DFT results

Mg3SSeTe (P3m1) by LDA → theoretical band gap 1.22 eV
tetragonal TiSrO$_{3}$ (I4/mcm, no. 140) by rigid-ion Morse (force field) (remark: doubtful; without LO-TO splitting) → top optical phonon 689 cm⁻¹ [observed: TiSrO3 (cubic perovskite, Pm-3m): highest zone-centre phonon 546 cm⁻¹ (earlier experimental reports)]
wurtzite ZnSe (P6$_{3}$mc, no. 186) by LDA → bulk modulus 69 GPa [observed: ZnSe (zincblende, F-43m): bulk modulus 62.4 GPa]
CuW (P4/nmm, no. 129) by LDA → volume 13.5 Å³ per atom
ordered Ge$_{1.5}$Si$_{0.5}$C (P3m1, no. 156), P = 8 GPa by r2SCAN → density of states within about 0.2 eV of the Fermi level 0.204 states/eV per atom
GaAlSc$_{4}$N$_{6}$ (C2/m, no. 12), (001) biaxial strain, ε = +1.6% by PBEsol → lowest optical phonon at the zone centre (negative if imaginary) 47.54 cm⁻¹, mean electronic relative permittivity 9.516, long-wavelength refractive index (mean over directions) 3.085
Co$_{9}$Fe (P$\bar{6}$m2, no. 187), P = 1.5 GPa by MACE-MPA-0 (machine-learned potential) → volume 10.9 Å³ per atom
Cu2WS4, sheet by rev-vdW-DF2 (remark: without LO-TO splitting) → top optical phonon 441 cm⁻¹
rutile IrO$_{2}$, (001) biaxial strain, ε = +0.75% by vdW-DF-C09 (remark: without LO-TO splitting) → top optical phonon 748 cm⁻¹ [observed: unstrained IrO2 (rutile, P42/mnm): highest zone-centre phonon 752 cm⁻¹ (Raman scattering)]
RuCdPAs (R3m, no. 160) by PET-OMAD-S (machine-learned potential) → lowest optical phonon at the zone centre (negative if imaginary) 37.88 cm⁻¹
Heusler Ni$_{2}$MnGe (Fm$\bar{3}$m, no. 225) by PBE → energy of formation -0.23 eV per atom
TiCo$_{4}$Ge (P$\bar{6}$m2, no. 187) by PBEsol → energy of formation -0.18 eV per atom
B3 ZnO by rSCAN → theoretical band gap 1.15 eV [observed: band gap 3.27 eV (zinc blende)]
B1 La1 Mn1 O5 (P31, No. 144) by r2SCAN → largest spin moment on one atom 2.770 μB
Ta$_{3}$AgO$_{8}$ (Pmmn, no. 59) by PW91 (remark: doubtful: it includes the strain energy of another functional's geometry) → energy of formation -2.49 eV per atom
Ti$_{2}$SrPbO$_{6}$ (P4mm, no. 99), [110] axis strained uniaxially by -1.5% by rVV10 → theoretical smallest direct gap 2.293 eV
NiCoTe$_{2}$ (P$\bar{3}$m1, no. 164), under uniaxial strain of +2% in the [0001] direction, other dimensions fixed by LDA → theoretical band gap 0.00 eV
YOCl (P4/nmm) by LDA → static permittivity 14.9
InLi$_{3}$ (Fm$\bar{3}$m, no. 225), lattice fixed to that of Li$_{3}$Hg by PBE+D3(BJ) → lowest optical phonon at the zone centre (negative if imaginary) 237.7 cm⁻¹
ordered Si$_{0.5}$Ge$_{0.5}$O$_{2}$ (P2$_{1}$, no. 4) by SevenNet-0 (machine-learned potential) → energy of formation -2.23 eV per atom
ordered Sc$_{0.25}$Ga$_{0.5}$Al$_{0.25}$N (P$\bar{4}$2m, no. 111) by revTPSS → theoretical smallest direct gap 2.691 eV
CdZnSn2O6 (R3), R3 order with 50% unlike pairs by r2SCAN+rVV10 → energy relative to the R3 order with 46% unlike pairs 53.37 meV/atom
ZnGeN$_{2}$ (R3m, no. 160), (0001) biaxial strain, ε = +0.8% by PET-MAD-S 1.6 (machine-learned potential) → energy relative to the unstrained cell 1.728 meV/atom, mean in-plane stress, positive in tension 2.951 GPa
B2 PtSc by rev-vdW-DF2 → volume 17.6 Å³ per atom [observed: volume 17.45 Å³/atom (diffraction)]
In2Ga3PAs4 (R3m) by PET-MAD-S 1.6+D3(BJ) (machine-learned potential) → energy of formation -0.40 eV per atom
CuAu-I Ga$_{0.5}$Al$_{0.5}$As by PBE → density 4.325 g/cm³, mean distance to the nearest neighbour 2.484 Å, lattice constant a 4.065 Å, lattice constant c 5.728 Å, mean distance from the As site to its 4 nearest neighbours 2.486 Å
HfTe$_{2}$ (P6$_{3}$mc, no. 186) by optB88-vdW → bulk modulus 26 GPa
Al$_{4}$Au$_{4}$ZrBa (P4mm, no. 99) by PBE → lattice constant a 4.409 Å, lattice constant c 10.67 Å, density 9.004 g/cm³, mean distance to the nearest neighbour 2.693 Å
4H-SiC (P63mc), +1% biaxial strain in the (11-20) plane by PBEsol → volume 10.5 Å³ per atom [observed: unstrained SiC (R3m): volume 10.34 Å³/atom (diffraction)]
AlTlF$_{4}$ (P4/mmm, no. 123), [001] axis strained uniaxially by +3% by PBEsol → energy relative to the unstrained cell 2.213 meV/atom, uniaxial stress, positive in tension 2.147 GPa
TaWS$_{3}$Se, 2D sheet by PBE (remark: doubtful) → work function 5.78 eV
Zn$_{3}$Na$_{2}$Te$_{4}$ (P$\bar{4}$3m, no. 215) by HSE06@PBE → theoretical band gap 1.90 eV